Crystal; Symmetry; Case; Theory; Remark; Result; experiment
AgCu2SbSe4; I-42m, No. 121; neutral antimony antisite on the selenium site (Sb(Se)), supercell size: 32 atoms; DFT (r2SCAN); -; average DOS within approximately ±0.4 eV of the Fermi level 0.325 states/eV per atom; -
bowieite (Rh2S3); -; -; DSH+SOC; -; "computed largest gap near E_F 1.080 eV; computed HOMO-LUMO energy gap ΔE_HL 1.080 eV"; band gap = 0.8 eV (300 K, thermal activation)
Ta2MnSe4; P-1, No. 2; tungsten replacing manganese (W(Mn)), on 1 of 4 sublattice sites; r2SCAN-L; -; "average DOS within approximately ±0.4 eV of the Fermi level 0.363 states/eV per atom; spin polarization ratio near the Fermi energy -1.25 %; net μ_spin per cell 3.384 μB; max. atomic spin moment m_s 4.032 μB"; -
Ti2ZrCoRh2; I4mm, No. 107; -; DFT (r2SCAN); doubtful: it includes the strain energy of another functional's geometry; formation energy referenced to the P4/mmm phases of Ti2ZrCo3 and Ti2ZrRh3 -14.93 meV atom⁻¹; -
TiS3; P2_1/m, No. 11; aluminum replacing titanium (Al(Ti)), on 1 of 8 sublattice sites; DD-r2SCANH; doubtful; "computed largest gap near E_F 0.681 eV; net μ_spin per cell 0.500 μB; max. atomic spin moment m_s 0.073 μB"; TiS3 (P21/m): optical gap = 1.07 eV (at an unstated temperature, from the photocurrent's spectrum, on interconnected ribbons)
Hf2Ni3CuAl2; P3m1; (11-20) surface, 10.2 Å film; DFT (r2SCAN); -; "mean distance to the closest neighbouring atom 2.464 Å; vertical distance between the film's topmost and bottommost nuclei 8.305 Å; shortest interatomic distance d_min 2.357 Å"; -
Au6Ag5In; Immm, No. 71; (001) facet, 6.1 Å slab; hybrid DFT (HSE06); doubtful: it includes the strain energy of another functional's geometry; surface energy σ 0.96 J/m^2; -
Sr3CoC3N3; P6_3/m, No. 176; -; r2SCAN+rVV10; -; CBM effective mass 0.86 m₀; -